We ran PBEsol on HfZnGa2 [I4/mmm] and found that its incompressibility is 113 GPa. When the (017) surface of TaV3B6 [Amm2] is calculated with r2SCAN, the specific surface energy is 2.8 J/m². We ran r2SCAN on CoRh3O6 [R3] and found that its ρ is 7.67 g/cm^3, its formation energy ΔEcp relative to the most competing phases is 30 meV atom⁻¹ and its cohesive energy of the solid is 4.79 eV/atom. We ran HSE06 on InS [Pnnm] and found that its calculated lowest direct bandgap is 2.55 eV. Measurements on it find a smallest direct gap of 2.45 eV (single crystal, 290 K, electroreflectance). We ran r2SCAN on Pt6GaAl [Fm-3m] and found that its heat of formation is -0.6 eV/atom. When ilmenite-type CuVO3 [R-3] is calculated with Boltzmann equation in r2SCAN, the off-diagonal fraction κOD/κL at 300 K (BTE, r2SCAN) is 12.92 %, the highest-to-lowest directional ratio of lattice thermal conductivity κl at 300 K obtained by solving the BTE with r2SCAN force constants is 1.69, the minimum over directions of the lattice thermal conductivity κl at 300 K from r2SCAN Boltzmann transport is 2.74 W m-1 K-1, the mean phonon Γ/ω at 300 K (r2SCAN BTE) is 3.83 % and the average lattice thermal conductivity at 300 K from the Boltzmann transport equation with r2SCAN is 4.00 W m-1 K-1. We ran HSE06 on GaVO4 [P2/c] and found that its calculated lowest direct bandgap is 5.06 eV. We ran r2SCAN on Ta2Os3IrZn2 [P4/mmm] and found that its magnetization M is 0.0 μ_B/atom. We ran Eliashberg theory (on r2SCAN's linear response, with PBEsol's spin-orbit correction) on Sr3CaAl2Ir2SbAsO6 [P4mm] (spin-orbit: if heavy) and found that its clean-limit coherence length (r2SCAN, with any SOC correction) is 22 nm, its relative spread of the superconducting gap over the Fermi surface (r2SCAN, with any SOC correction) is 37 % and its λep⟨(ħω)²⟩ in r²SCAN, including any correction for spin–orbit coupling is 253 meV². When Sr4TiNb3O12 [P4/mmm] is calculated with r2SCAN, the heat of formation is -3.2 eV/atom. When ZnZrTe [P4/nmm] is calculated with r2SCAN+rVV10, the mean atomic volume is 22 A^3/atom. We ran r2SCAN+rVV10 on the (010) Cs2SiTe3 surface [C2/m] and found that its specific surface energy is 0.2 J/m².